1. CsGe [Cmcm, orthorhombic]: PBE density of states N(E) averaged over approximately EF ± 0.2 eV 0.622 states/eV per atom
2. Mo3ReS8 [Pmm2, orthorhombic], biaxially strained by -3% in the (010) plane: PBE+D3(BJ) unit cell dimension a 3.040 angstrom, cell parameter along the b axis 12.22 angstrom, unit cell dimension c 5.288 angstrom, ρ 6.174 g/cm³, mean nearest-neighbour distance 2.381 angstrom, shortest S nearest-neighbour distance 2.369 angstrom
3. silica [I4_1/amd, tetragonal]: PBE+D3(BJ) computed band gap Eg 5.78 eV [measured: SiO2 (phase not stated): band gap 9.0 eV (300 K)]
4. B3In2N5 [Fmm2, orthorhombic], P = 0.5 GPa: rev-vdW-DF2 (remark: doubtful) orientationally averaged effective hole mass (harmonic average) 1.068 m_e
5. WAs [I41md]: PBEsol density of states N(E) averaged over approximately EF ± 0.2 eV 0.628 states/eV per atom, mean magnitude of the group velocity on the Fermi surface 4.104 10⁵ m/s, Hill shear modulus 86.61 GPa, E_VRH 229.9 GPa, elastic stiffness c11 332.8 GPa, elastic stiffness c12 199.4 GPa
6. ReS3SeV [P3m1, trigonal], same cell size and shape as WReS3Se: PBE+D3(BJ) density of states N(E) averaged over approximately EF ± 0.2 eV 0.691 states/eV per atom, spin polarization around the Fermi energy -7.77 %, maximum site-projected spin moment 0.602 μB
7. HfO8Ti2Zr [C222, orthorhombic]: PBEsol (remark: doubtful) orientationally averaged effective hole mass (harmonic average) 2.559 m_e
8. EuLiSb [Pnma, orthorhombic]: PBE+U ΔEf -0.96 eV/atom
9. YLuF6 [P2/m]: PBE (remark: doubtful) orientationally averaged effective hole mass (harmonic average) 2.216 m_e
10. C5TaTi4 [R-3m, rhombohedral], uniaxial strain ε = +1.5% along [0001]: r2SCAN computed band gap Eg 0.00 eV
11. CNaO3Rb [P3m1, trigonal], uniaxial strain ε = -1% along [0001]: PBEsol average volume per atom 15.7 A^3/atom
12. Li2ScTaTe4 [P2/m, monoclinic]: PBE density of states N(E) averaged over approximately EF ± 0.2 eV 0.499 states/eV per atom
13. NbP2Ta [Imm2, orthorhombic]: TPSS (remark: doubtful: it includes the strain energy of another functional's geometry) ΔEf -0.97 eV/atom
14. magnesium titanate [P4mm, tetragonal], same cell size and shape as MgHfO3: LDA (remark: without LO-TO splitting) highest Γ-point phonon frequency 808 cm^-1 [measured: unstrained MgTiO3 (R-3): highest zone-centre phonon 714 cm⁻¹ (powder, 293 K, Raman spectroscopy)]
15. spinel Mg2O4V, ISPIN = 1: PBE+U (remark: doubtful: it includes the strain energy of another functional's geometry) ΔE with respect to the FM-initialized state 800.5 meV per V atom
16. GeSi3 [P-4m2, tetragonal]: PBE0 computed band gap Eg 1.64 eV
17. gamma-Si3N4 [Fd-3m], +0.5% biaxial strain in the (001) plane: CHGNet 0.3.0 (machine-learned potential) average volume per atom 8.5 A^3/atom [measured: unstrained Si3N4 (P63/m): volume 10.39 Å³/atom (200 K, diffraction)]
18. InGaPAs [Pmm2]: PBEsol ΔEf -0.26 eV/atom
19. C5Nb4Ta [R-3m, rhombohedral], same cell size and shape as TaNb4N5: PBE mean nearest-neighbour distance 2.207 angstrom, avg. NN distance at the C site (6 neighbors) 2.210 angstrom
20. AlNi2W [Fm-3m, cubic], P = 8 GPa: PBEsol softest optical mode frequency at q = 0 (negative if unstable) 169.7 cm^-1
21. InN4Nb3 [Pm-3m, cubic]: MACE-MPA-0 (machine-learned potential) softest optical mode frequency at q = 0 (negative if unstable) -151.6 cm^-1
22. AlGa3InN8Y3 [Pm, monoclinic], uniaxial strain ε = +1% along [001]: PBE unit cell dimension a 5.997 angstrom, cell parameter along the b axis 3.472 angstrom, unit cell dimension c 11.19 angstrom, ρ 5.201 g/cm³, mean nearest-neighbour distance 2.032 angstrom, shortest In nearest-neighbour distance 2.136 angstrom
23. 2H-AgCoO2 [P63/mmc], +1.5% biaxial strain in the (0001) plane: r2SCAN average volume per atom 11.1 A^3/atom
24. gold: PET-OMat-S (machine-learned potential) incompressibility 131 GPa [measured: bulk modulus 172 GPa (298 K, adiabatic, polycrystalline average)]
25. ZrMoN2 [P4/mmm]: PBEsol (remark: doubtful: it includes the strain energy of another functional's geometry) ΔEf -1.09 eV/atom
26. AlGaLu2O6 [P-6m2, hexagonal]: LDA CBM effective mass 0.42 m_e
27. Hf2N4Zr [R3m, rhombohedral]: PET-OMAD-S (machine-learned potential) elastic stiffness c44 109.4 GPa, VRH Poisson's ratio 0.259, vL (polycrystal) 6.401 km/s, transverse wave speed cT in a polycrystalline solid 3.650 km/s, θD^el 512.9 K
28. Cu2GaIN2 [I-4m2, tetragonal]: SevenNet-l3i5 (machine-learned potential) softest optical mode frequency at q = 0 (negative if unstable) 73.90 cm^-1
29. NbSiC2 [Pm]: r2SCAN ΔEf -0.04 eV/atom
30. ScZnAlO4 [R3m], +0.75% biaxial strain in the (0001) plane: LDA unit cell dimension a 3.213 angstrom, unit cell dimension c 24.87 angstrom, ρ 4.511 g/cm³, mean nearest-neighbour distance 1.910 angstrom, shortest Zn nearest-neighbour distance 1.926 angstrom, first-shell Zn bond distance (max.) 1.965 angstrom
31. Pb2SiGe3 [Cm], +2.4% uniaxial strain along [001]: PBEsol average volume per atom 27.9 A^3/atom
32. B1 zinc oxide: GW (G0W0 from PBE) computed band gap Eg 1.87 eV [measured: ZnO (P63mc): band gap 3.37 eV (300 K)]